Calculated properties

When the Ru(0001) surface with 1 added B and 2 added C (configuration 954736) is calculated with our DFT code (PBEsol), the energy relative to the initial configuration is -1.36 eV.
When Ca3NdNi4 [R-3m, No. 166] is calculated with r²SCAN, the cell volume per atom is 24.7 Å^3/atom.
We ran VASP (PBEsol) on 10^18.85 cm⁻³ Be-doped GaAs from growth at 480 °C and anion share 0.45 (remark: an upper limit) and found that its log10(compensating charge concentration [cm^-3]) is 12.
When the (001) face of LiIn(IO3)4 [P-1, No. 2] is calculated with HSE06, with the vacuum from r²SCAN+rVV10, the ionisation potential at the HSE06 level is 7.73 eV and the depth of the HSE06 conduction band edge below the vacuum level at the most stable surface is 2.93 eV.
We ran VASP (PBEsol with hybrid band edges) on 10^20 cm⁻³ Nb-doped MoSe2 from growth at 900 °C and anion share 0.7 (remark: an upper limit) and found that its log10(compensating charge concentration [cm^-3]) is 12.
When Ru2TiSb [I4/mmm, No. 139] is calculated with r²SCAN+rVV10, the E_f is -0.49 eV atom⁻¹.
Experimentally, YOF (R-3m) has a formation enthalpy of -1235 kJ/mol (powder, 298 K, oxide melt drop solution calorimetry). When rhombohedral yttrium oxide fluoride [R-3m, No. 166] is calculated with r²SCAN+rVV10, the E_f is -4.27 eV atom⁻¹.
Measurements on TiB (Pnma) find a band gap of 0 eV (a metal, no gap). We ran r²SCAN+rVV10 on TiB [Cmcm] (no spin) and found that its calculated band-gap energy is 0.00 eV.